Simulation summary

Calculations on SnGeSi (P3m1, No. 156) (-1% [11-20] uniaxial strain) with PET-OMAD-S (machine-learned potential) yield a volume of 25.3 Å³/atom.

Calculations on CrTiCN (Cm) (+3.6% shear strain between [001] and [010]) with PET-OMat-S (machine-learned potential) yield a total energy per atom referenced to zero strain of 3.576 meV atom⁻¹ and a τ_shear of 3.611 GPa.

Calculations on body-centered cubic rubidium with PET-OMAD-S (machine-learned potential) yield a volume of 84.5 Å³/atom. As measured, Rb (Im-3m) has a volume of 88.14 Å³/atom (77 K, diffraction).

Calculations on CrPAs (C2/m, No. 12) (shear strain of +4.5% between the [010] and [001] directions) with GGA-PBE yield a theoretical bandgap of 0.00 eV.

With GGA-PBE, we obtain for selenium (Pm-3m, No. 221) a density of 5.799 g cm⁻³, an average nearest-neighbor distance of 2.828 Å, a unit-cell edge length a of 2.828 Å and a mean bond length between the Se site and its 6 nearest neighbours of 2.828 Å. In experiments on it, a = 2.97 Å (α'-Se cubic). In experiments on Se (grey, P3121), the density is 4810 kg/m³, or 4.81 g/cm³.

With SevenNet-0+D3(BJ) (machine-learned potential), we obtain for BiAuH2F2 (R3m, No. 160) a volume of 16.6 Å³/atom.

With GGA-PBE, we obtain for Ta2ZrN3 (P-6m2, No. 187) an E_f of -1.03 eV per atom.

Calculations on ZrSi2N4 (Pm, No. 6) (-1.2% [010] uniaxial strain) with GGA-PBE yield a unit-cell edge length a of 7.872 Å, a cell length b of 3.050 Å, a c of 7.877 Å, a density of 3.910 g cm⁻³, an average nearest-neighbor distance of 1.800 Å and a d_min(Zr–first shell) of 1.952 Å.

With BLYP, we obtain for Na2VF6 (C2/m, No. 12) (remark: doubtful: it includes the strain energy of another functional's geometry) an E_f of -2.93 eV per atom.

Calculations on TiOsP (P-62m) (-3% biaxial strain in the (10-10) plane) with rSCAN (remark: doubtful: the average over energy may be far from the value at the Fermi level itself, and can even change the other way) yield an electronic DOS in a window of about ±0.2 eV centered on the Fermi energy of 0.651 states/eV per atom.

Calculations on In2AlP2As (I-4m2) with GGA-PBEsol (remark: without LO-TO splitting) yield a highest optical phonon frequency at Γ of 395 cm-1.

With GGA-PBE, we obtain for Pb2SbBr (P3m1, No. 156) (remark: without LO-TO splitting) a highest optical phonon frequency at Γ of 116 cm-1.

Calculations on KLiTe (P4/nmm, No. 129) (+2% biaxial strain in (001), no Poisson relaxation) with mBJ yield a theoretical bandgap of 3.77 eV.

With SevenNet-0 (machine-learned potential), we obtain for CrNbS2O10 (P4, No. 75) (+3% axial strain along [100] at fixed cross-section) (remark: doubtful: the cells may differ in a second way, such as a distortion that only some of them made, so their differences needn't come from the stated change) a total energy per atom referenced to zero strain of 6.718 meV atom⁻¹ and a uniaxial stress (+ tensile, − compressive) of 4.328 GPa.

With PBE+D3(BJ), we obtain for 2H-gallium(II) sulfide a unit-cell edge length a of 3.607 Å, a c of 15.47 Å, a density of 3.879 g cm⁻³ and an average nearest-neighbor distance of 2.355 Å. When GaS (P63/mmc) is measured, a = 3.59 Å and the density is 3.86 g/cm³ (298 K).

With PBE+D3, we obtain for Al4TeSeS2 (P3m1, No. 156) (+1.5% (0001) biaxial strain) a total energy per atom referenced to zero strain of 3.747 meV atom⁻¹ and an avg. in-plane stress (+ = tension) of 1.571 GPa.

With LDA, we obtain for CdZnSnO4 (Imma, No. 74) an electron effective mass of 0.18 mₑ.

Calculations on GaAl2 (P-3m1) with GGA-PBE (remark: without LO-TO splitting) yield a highest optical phonon frequency at Γ of 258 cm-1.

With GGA-PBEsol, we obtain for half-Heusler TiNiSi an electron effective mass of 0.90 mₑ.

With GGA-PBE, we obtain for 3C-SiC (F-43m) a unit-cell edge length a of 4.378 Å, a density of 3.175 g cm⁻³ and an average nearest-neighbor distance of 1.896 Å. Experimentally, it has a = 4.36 Å (β, cubic, 300 K) and a density of 3.21 g/cm³ (β, cubic, theoretical).

Calculations on Zn3As2 (P42/nmc) with GGA-PBE yield a volume of 21.1 Å³/atom. Measurements on it find a volume of 20.33 Å³/atom (diffraction).

Calculations on LiMg2 (P6_3/mmc, No. 194) with PW91 (remark: doubtful) yield an electronic DOS in a window of about ±0.2 eV centered on the Fermi energy of 0.383 states/eV per atom.

With HSE06@PBE, we obtain for a two-dimensional (2D) nanosheet of W2Se3S (biaxially strained in plane by +2%) a theoretical bandgap of 1.82 eV.

With PBE+D3(BJ), we obtain for Ga4TeSeS2 (P3m1, No. 156) a volume of 24.3 Å³/atom.